Computed values

When orthorhombic CsBaBi (100) (space group Pnma) is calculated with r²SCAN, the valence band maximum below the vacuum level is 2.20 eV. We ran Boltzmann equation in r²SCAN on monoclinic lanthanum tantalate and found that its relative coherence contribution to the lattice thermal conductivity at 300 K (BTE, r2SCAN) is 19.91 %, its ratio of maximum to minimum directional lattice thermal conductivity at 300 K from the Boltzmann transport equation with the r2SCAN functional is 2.40, its lowest directional κ<sub>L</sub> at 300 K (r2SCAN) is 1.70 W/m·K, its average phonon linewidth-to-frequency ratio at 300 K from the Boltzmann transport equation with r2SCAN is 2.78 % and its average lattice thermal conductivity at 300 K from the Boltzmann transport equation with r2SCAN is 2.79 W/m·K. When triclinic Ba<sub>3</sub>GaN<sub>3</sub>HF (space group P-1) (gap: G0W0, wavelength: 193, period: 100, width: 30, height: 150) is calculated with r²SCAN with the gap of G0W0@r²SCAN, with independent particles, the film refractive index at 193 nm is 2.22 and the film k at 193 nm is 1.13. When rhombohedral Pt<sub>3</sub>SnO<sub>8</sub> (space group R-3m) (temperature: 300) is calculated with Boltzmann equation in PET-MAD, on a structure that the potential relaxed and DFT didn't, the average lattice thermal conductivity at 300 K from the Boltzmann transport equation with a machine-learned potential is 47.09 W/m·K, the maximum directional lattice thermal conductivity κ<sub>lat</sub> at T = 300 K (BTE with MLIP force constants) is 49.09 W/m·K, the smallest principal value of the MLIP-based BTE lattice thermal conductivity tensor at 300 K is 43.07 W/m·K, the ratio of largest to smallest principal lattice thermal conductivity at 300 K from the phonon Boltzmann equation with a machine-learnt potential is 1.14, the isotropic average of κ<sub>l</sub> at 300 K in the absence of isotopic disorder (MLFF-based Boltzmann transport calculation) is 49.01 W/m·K and the mean frequency-normalised phonon linewidth at 300 K from MLIP-based Boltzmann transport is 0.35 %. When rhombohedral antimony telluroiodide (space group R-3) is calculated with HSE06+D3, the theoretical minimum vertical gap between the valence and conduction bands is 1.30 eV, the ρ is 5.50 g/cc and the signed distance to the hull of all other phases (positive above) is 70 meV/atom. Experiment gives SbTeI (orthorhombic) a density of 5.96 g/cm³ (X-ray density). We ran r²SCANh on monoclinic KHI<sub>2</sub> (space group P2<sub>1</sub>/m) and found that its optical dielectric constant is 2.96, its lowest Γ-point optical vibrational wavenumber is 22 cm⁻¹ and its maximum zone-center phonon frequency with LO-TO splitting is 1603 cm⁻¹. When tetragonal Nb<sub>2</sub>VGa<sub>2</sub> (space group P4/mbm) is calculated with r²SCAN+rVV10, the cell volume per atom is 15.9 Å^3/atom. When trigonal Zn<sub>6</sub>Mn<sub>5</sub>Ge<sub>3</sub>N<sub>14</sub> (space group P3) is calculated with r²SCAN, the ρ is 5.61 g/cc, the signed distance to the hull of all other phases (positive above) is 119 meV/atom and the cohesive energy E<sub>c</sub> is 3.94 eV/atom. When MoO2F (space group P3121) is calculated with r²SCAN+rVV10, the formation energy per atom is -2.38 eV/atom. We ran r²SCAN+rVV10 on orthorhombic Bi<sub>7</sub>Te (space group Pnnm) and found that its formation energy per atom is -0.03 eV/atom. When Co2Si (space group Pnma) is calculated with r²SCAN, the cell volume per atom is 10.4 Å^3/atom. Measurements on it find a volume of 10.89 Å³/atom (diffraction). When Cu2ZrTe2Se (space group C2/m) is calculated with HSE, the electron complexity factor (HSE06) is 2, the HSE06 conduction-band effective mass in the light-mass direction is 0.37 m_0, the HSE06 electron effective mass along the heaviest direction is 3.42 m_0, the minimum vertical separation between the two lowest conduction bands near the CBM (HSE06) is 0.47 eV, the assured n-type complexity factor calculated with the HSE06 hybrid functional is 2 and the assured DOS mass m<sub>d</sub>* for electrons from HSE06 is 1.21 m_0. We ran GGA-PBEsol on trigonal Li<sub>6</sub>Al<sub>2</sub>Si (space group P-3m1) and found that its rigidity modulus is 33 GPa and its modulus of elasticity is 77 GPa. We ran r²SCAN on orthorhombic CaZn<sub>3</sub>O<sub>4</sub> (space group Pmn2<sub>1</sub>) and found that its B<sub>0</sub> is 123 GPa. When Ti2AlN (space group P63/mmc) is calculated with phonons alone in PBEsol, at 300 K, the electron mean free path at 300 K is 8.7 nm. We ran r²SCAN with independent particles and HSE06's gap, where absorption reaches 1 per μm on trigonal Mg<sub>2</sub>AsI<sub>6</sub>Br (space group P-3) and found that its optical absorption edge taken at α = 1 μm⁻¹ is 3.41 eV. We ran r²SCAN on TiMoC2 (space group I41/amd) and found that its theoretical E<sub>g</sub> is 0.00 eV. We ran r²SCAN on tetragonal AgHgZnInS<sub>4</sub> (space group I-4) and found that its ρ is 5.45 g/cc, its signed distance to the hull of all other phases (positive above) is 24 meV/atom and its cohesive energy E<sub>c</sub> is 2.95 eV/atom. When tetragonal HfZnAl<sub>2</sub> (space group P4/mmm) is calculated with G0W0@r²SCAN, the inelastic lifetime τ of 2 eV electrons in the G0W0 approximation is 12.7 fs, the inelastic mean free path of electrons at 2 eV from one-shot GW is 7.6 nm, the inelastic mean free path of electrons at 5 eV from one-shot GW is 1.6 nm, the G0W0 quasiparticle lifetime of holes 2 eV below the Fermi level is 14.3 fs and the G0W0 hole inelastic mean free path at 2 eV is 9.2 nm. When orthorhombic CdZrSnS<sub>4</sub> (101) (space group Imma) (terminated at a different atomic plane) is calculated with r²SCAN+rVV10, the surface formation energy is 0.37 J m-2. When BaZnSi (space group P4/nmm) is calculated with Meep, on r²SCAN, the WGP extinction ratio at 365 nm is 31.9 dB and the wire-grid polarizer transmittance at 365 nm is 66 %. We ran GGA-PBEsol on rhombohedral Ge<sub>2</sub>AsSe (space group R-3m) and found that its rigidity modulus is 28 GPa and its modulus of elasticity is 74 GPa. We ran r²SCAN on Ni2RhIr2 (space group Immm) and found that its B<sub>0</sub> is 268 GPa. When W2TeSeS2 (space group Cm, #8) is calculated with DD-r²SCANH with spin-orbit coupling, the smallest vertical gap relative to the band gap E<sub>g</sub>, both from DD-r2SCANH is 0.21 eV. When trigonal Be<sub>6</sub>Al<sub>4</sub>Si<sub>8</sub>C<sub>11</sub>N<sub>4</sub> (space group P3m1) (temperature: 300) is calculated with r²SCAN+rVV10, the direction-averaged phonon thermal conductivity of the isotopically pure crystal at 300 K from the Boltzmann transport equation with r2SCAN is 122.10 W/m·K, the r2SCAN BTE 4ph share of heat-carrying phonon scattering at T = 300 K is 2.1 % and the phonon mean-free-path at a normalised accumulated thermal conductivity of 0.5 at 300 K (Peierls–Boltzmann equation, r²SCAN) is 162.4 nm. We ran r²SCAN+rVV10 on gamma-indium(III) selenide (10-11) and found that its surface formation energy is 0.47 J m-2. We ran r²SCAN on trigonal CuZn<sub>2</sub>S<sub>2</sub>I (space group P3m1) and found that its B<sub>0</sub> is 64 GPa. When cubic FeTiTe (space group F-43m) is calculated with HSE, the theoretical minimum vertical gap between the valence and conduction bands is 2.63 eV. We ran r²SCAN+rVV10 on triclinic NaCaSnCl<sub>5</sub> (space group P1) and found that its formation energy per atom is -1.97 eV/atom. We ran r²SCAN+rVV10, from the optical spectrum on triclinic PbPt<sub>2</sub>O<sub>4</sub> (space group P-1) (wavelength: 633, thickness: 10) and found that its ħω_p (Drude) is 2.76 eV. When orthorhombic Zn<sub>2</sub>AlO<sub>2</sub>N (space group Cmc2<sub>1</sub>) is calculated with r²SCAN, the B<sub>0</sub> is 164 GPa. We ran r²SCAN on trigonal ScCuZnAsP (01-11) (space group P3m1) and found that its surface formation energy is 0.61 J m-2.